Simulation summary

Experiment gives CuTlSe2 (I-42d) a formation enthalpy of -97.22 kJ/mol (298 K, EMF with liquid electrolyte).
Task: estimate the PBEsol result for CuTlSe2 (space group P-4m2, #115).
Answer: formation energy -0.2 eV/atom

Task: estimate the optB86b-vdW result for PbHgSe2 (space group P4/mmm, #123) (remark: doubtful: it includes the strain energy of another functional's geometry).
Answer: formation energy -0.1 eV/atom

Task: estimate the r2SCAN+rVV10 result for Ru4RhNi (space group P3m1, #156).
Answer: formation energy 0.1 eV/atom

Q: What does vdW-DF-cx give for Rh4AuIn3 (space group P4/mmm, #123) (remark: doubtful: it includes the strain energy of another functional's geometry)?
A: The formation energy is -0.3 eV/atom.

Task: estimate the TM result for CdAlCl5 (space group Immm, #71).
Answer: formation energy -1.3 eV/atom

Task: estimate the PET-OMAD-S (machine-learned potential) result for Cs4CuAuAs2 (space group C2/m, #12).
Answer: formation energy -0.4 eV/atom

Task: estimate the vdW-DF-cx result for MgIn5O8 (space group F-43m, #216) (remark: doubtful: it includes the strain energy of another functional's geometry).
Answer: formation energy -1.8 eV/atom

Task: estimate the BEEF-vdW result for AgCu2Sn4 (space group C2/m) (remark: doubtful: it includes the strain energy of another functional's geometry).
Answer: formation energy 0.1 eV/atom

Q: What does PBEsol give for Mg2MnGa3 (space group R-3m)?
A: The formation energy is -0.2 eV/atom.

Task: estimate the vdW-DF-C09 result for Fe3Ir (space group Immm) (remark: doubtful: it includes the strain energy of another functional's geometry).
Answer: formation energy 0.0 eV/atom

Task: estimate the PET-OMat-S (machine-learned potential) result for BaRhPb3 (space group I4mm, #107).
Answer: formation energy -0.4 eV/atom

Q: What does r2SCAN+D3(BJ) give for GeSbTe3 (space group R-3, #148)?
A: The formation energy is -0.1 eV/atom.

Task: estimate the r2SCAN-L result for Sn2BiSbSe5 (space group Cmc2_1, #36).
Answer: formation energy -0.3 eV/atom

Q: What does r2SCAN give for NbRu4Al3 (space group P4/mmm, #123)?
A: The formation energy is -0.7 eV/atom.

Task: estimate the HSE06 result for Zr6In2N (space group P4/mmm, #123) (remark: doubtful: it includes the strain energy of another functional's geometry).
Answer: formation energy -0.6 eV/atom

Task: estimate the LDA result for C18H15BrF3NO (space group P1, #1) (remark: doubtful: it includes the strain energy of another functional's geometry).
Answer: formation energy -0.3 eV/atom

Task: estimate the PBEsol result for ZnInAsS (space group R3m, #160).
Answer: formation energy -0.4 eV/atom

Task: estimate the LDA result for D0a NbPt3 (remark: doubtful: it includes the strain energy of another functional's geometry).
Answer: formation energy -0.7 eV/atom

Task: estimate the PET-MAD-S 1.6 (machine-learned potential) result for MgZn3C4N8 (space group R-3m).
Answer: formation energy -0.3 eV/atom

Q: What does LDA give for Sn4SO7 (space group R3) (remark: doubtful: it includes the strain energy of another functional's geometry)?
A: The formation energy is -1.7 eV/atom.

Task: estimate the MS1 result for Ta2Nb2CN (space group P3m1, #156).
Answer: formation energy -0.7 eV/atom

Task: estimate the HSE06 result for CaFeOTe (space group Cmcm, #63).
Answer: formation energy -1.8 eV/atom

Task: estimate the revTPSS result for BaGeAs2O8 (space group C2/m, #12) (remark: doubtful: it includes the strain energy of another functional's geometry).
Answer: formation energy -1.7 eV/atom

Task: estimate the r2SCAN result for C10H8BrNO2S (space group P-1, #2) (remark: doubtful: it includes the strain energy of another functional's geometry).
Answer: formation energy -0.1 eV/atom

Task: estimate the HSE06 result for Sr2LuIn3O8 (space group R-3m).
Answer: formation energy -2.3 eV/atom

Task: estimate the HSE06 result for Mg3LuAl2N3O3 (space group C2/m, #12).
Answer: formation energy -2.0 eV/atom

Task: estimate the OFR2 result for Hf2Ir2Co2InGa (space group P-4m2, #115) (remark: doubtful: it includes the strain energy of another functional's geometry).
Answer: formation energy -0.5 eV/atom

Task: estimate the MACE-MPA-0 (machine-learned potential) result for AgIn3Sb2Se2 (space group P-4m2, #115).
Answer: formation energy -0.3 eV/atom

Q: What does PET-OMAD-S (machine-learned potential) give for ZrTa2C3 (space group Immm, #71)?
A: The formation energy is -0.8 eV/atom.

Task: estimate the HSE06 result for Y4Sb3S (space group Pmm2, #25) (remark: doubtful: it includes the strain energy of another functional's geometry).
Answer: formation energy -1.5 eV/atom

Task: estimate the r2SCAN result for Mg6FeS6O2 (space group I4/mmm, #139).
Answer: formation energy -1.5 eV/atom

Q: What does LDA give for HfZr2Se6 (space group P-3m1, #164) (remark: doubtful: it relaxed to a cell whose proportions differ from the given one's by over 8%)?
A: The formation energy is -1.0 eV/atom.